Computed values

compound & symmetry & system & functional & remark & formation energy [eV per atom] & experiment \\
\hline
GaAl₃As₃Sb & Amm2, orthorhombic & - & LDA & doubtful: it includes the strain energy of another functional's geometry & -0.3 & - \\
SnPbCd₂Br₄I₄ & P-1, triclinic & - & r2SCAN+rVV10+SOC & doubtful: it includes the strain energy of another functional's geometry & -1.0 & - \\
MgLaCuGa₂ & I-4m2, tetragonal & - & r2SCAN & - & -0.5 & - \\
In₅N₂PAs₂ & Imm2, orthorhombic & - & HSE06 & doubtful: it includes the strain energy of another functional's geometry & 0.0 & - \\
Nb₃B₂ & P4/mbm, tetragonal & - & PBEsol & - & -0.7 & - \\
V11Ir & Immm & - & SevenNet-0 (machine-learned potential) & - & -0.2 & - \\
Hf₂ZrS₄Te₂ & C2/m, monoclinic & - & r2SCAN+SOC & doubtful: it includes the strain energy of another functional's geometry & -1.5 & - \\
PtSnSe & Pca2₁, orthorhombic & - & HSE06 & - & -0.7 & - \\
Hf₄Ti₂Si₃Ge & Amm2, orthorhombic & - & SCAN+rVV10 & - & -0.8 & - \\
Ga7Te10 & R32 & - & LDA & doubtful: it includes the strain energy of another functional's geometry & -0.3 & formation enthalpy = -958 kJ/mol (relying on a tabulated enthalpy of Ga₂Te₃, at 298 K, by the electromotive force method) \\
In₄Se₃S & P2/m, monoclinic & 2D sheet, 1L nanosheet & LDA & doubtful: it includes the strain energy of another functional's geometry & -0.5 & - \\
Hf₃Ta₂Se₁₀ & C2/m, monoclinic & - & r2SCAN+rVV10 & doubtful: it includes the strain energy of another functional's geometry & -1.3 & - \\
BaZnS₂ & P4₂/m, tetragonal & - & HSE06 & - & -1.5 & - \\
SiSn & I2₁3, cubic & - & LDA & doubtful: it includes the strain energy of another functional's geometry & 0.3 & - \\
Ag2ZnCl4 & I-4 & - & PBEsol+D3 & doubtful: it includes the strain energy of another functional's geometry & -0.7 & - \\
Ba₇SrGe₄As₈ & P1, triclinic & - & PET-OMAD-S (machine-learned potential) & - & -0.9 & - \\
Si₃C₂ & Imm2, orthorhombic & - & PET-OMat-S (machine-learned potential) & - & 0.0 & - \\
CdHg₂S₃ & Cc, monoclinic & - & PET-MAD-S 1.6+D3(BJ) (machine-learned potential) & - & -0.5 & - \\
Fe9AlGa2 & P-3m1 & - & HSE06 & - & -0.1 & - \\
CsAgTeCl₆ & P312, trigonal & - & SevenNet-l3i5 (machine-learned potential) & - & -1.0 & - \\
RhPt2Al4 & R-3m & - & HSE06 & doubtful: it includes the strain energy of another functional's geometry & -1.2 & - \\
Cs₂Ca₂PAs & P4mm, tetragonal & - & SevenNet-l3i5 (machine-learned potential) & - & -0.8 & - \\
Cd₂HgZn₅S₈ & Cm, monoclinic & - & PBEsol & - & -0.7 & - \\
Fe6Pt3PdNi2 & P4/mmm & - & HSE06 & doubtful: it includes the strain energy of another functional's geometry & -0.3 & - \\